We ran DFT (r2SCAN) on InCr4NiSe8 in F-43m (+2.25% uniaxial strain along [001]) and found that its V/N is 21 Å^3/atom. We ran PET-MAD-S 1.6 (machine-learned potential) on Ca3W2N6 in #139 and found that its V/N is 13 Å^3/atom. We ran MACE-MPA-0 (machine-learned potential) on Cd4MgO5 in #87 and found that its V/N is 13 Å^3/atom. When LiLuS2 in #166 (biaxially strained by -4.5% in the (0001) plane) is calculated with hybrid DFT (HSE06), the V/N is 18 Å^3/atom. When YLuLa2O6 in #164 is calculated with MACE-MPA-0 (machine-learned potential), the V/N is 17 Å^3/atom. When FePd3Ni4 in #139 is calculated with EAM (force field), the V/N is 13 Å^3/atom. When Fe3Ir in Immm is calculated with DFT-PBEsol, the V/N is 12 Å^3/atom. When vacancy-ordered double perovskite Cs2TeBr6 is calculated with DFT (r2SCAN), the V/N is 38 Å^3/atom. In the lab, it shows a volume of 35.71 Å³/atom (diffraction). We ran hybrid DFT (HSE06) on BaOsGeO6 in P312 and found that its V/N is 14 Å^3/atom. We ran MACE-MPA-0 (machine-learned potential) on Ga3Al2N4Sb in #8 and found that its V/N is 14 Å^3/atom. We ran PET-OMat-S (machine-learned potential) on YPt5 in Cm and found that its V/N is 18 Å^3/atom. We ran vdW-DF2 on BaPtZnGa2 in #119 and found that its V/N is 25 Å^3/atom. When Mo2CrRuN4 in #164 is calculated with HSE12s, the V/N is 9 Å^3/atom. We ran DFT-PBEsol on NaLaPb2O6 in #123 and found that its V/N is 15 Å^3/atom. When antiperovskite Ba3SnO in Pm-3m is calculated with DFT (r2SCAN), the V/N is 33 Å^3/atom. Measurements on Ba3SnO (Pm-3m) find a volume of 32.34 Å³/atom (diffraction). When Fe3Al in #225 (biaxially strained by +1% in the (111) plane) is calculated with DFT (r2SCAN) (remark: doubtful), the V/N is 12 Å^3/atom. We ran DFT (r2SCAN) on PbSn4S5 in #79 and found that its V/N is 25 Å^3/atom. When KPbBr3 in #62 is calculated with DFT (r2SCAN), the V/N is 34 Å^3/atom. When InVO4 in #63 (biaxially strained by +2% in the (001) plane) is calculated with DFT (r2SCAN), the V/N is 14 Å^3/atom. As measured, unstrained InVO4 (Cmcm) has a volume of 13.53 Å³/atom (diffraction). When LiNbIrGa in F-43m is calculated with PET-OMAD-S (machine-learned potential), the V/N is 14 Å^3/atom. We ran SevenNet-l3i5 (machine-learned potential) on SrCu in #194 and found that its V/N is 31 Å^3/atom. When Ga2Al3Sb5 in Cm is calculated with hybrid DFT (HSE06), the V/N is 29 Å^3/atom. When UAs in Pm-3m is calculated with MACE-MPA-0 (machine-learned potential), the V/N is 21 Å^3/atom. Experiment gives UAs (Fm-3m) a volume of 23.96 Å³/atom (diffraction). When Y5S7 in #12 is calculated with DFT (r2SCAN), the V/N is 23 Å^3/atom. When CrTa4NbGe6 in #10 is calculated with hybrid DFT (HSE06), the V/N is 18 Å^3/atom. When In4NAs3 in #25 (biaxially strained by +0.75% in the (001) plane) is calculated with DFT-PBEsol, the V/N is 25 Å^3/atom. When Be2Hg3Se2Te3 in R3m is calculated with DFT-PBEsol, the V/N is 27 Å^3/atom. We ran PET-MAD-S 1.6 (machine-learned potential) on NbWGaC in #6 and found that its V/N is 14 Å^3/atom. When SrCuInS3 in #63 (uniaxially strained by -0.5% along [001]) is calculated with DFT-PBEsol, the V/N is 20 Å^3/atom. When CuInSTe in #160 is calculated with hybrid DFT (HSE06), the V/N is 26 Å^3/atom. We ran SCAN+rVV10 on Bi2AsSe2 in #12 (pressure: 8 GPa) and found that its V/N is 24 Å^3/atom. We ran MACE-MPA-0 (machine-learned potential) on Hf3Cr2C4N in #160 and found that its V/N is 11 Å^3/atom.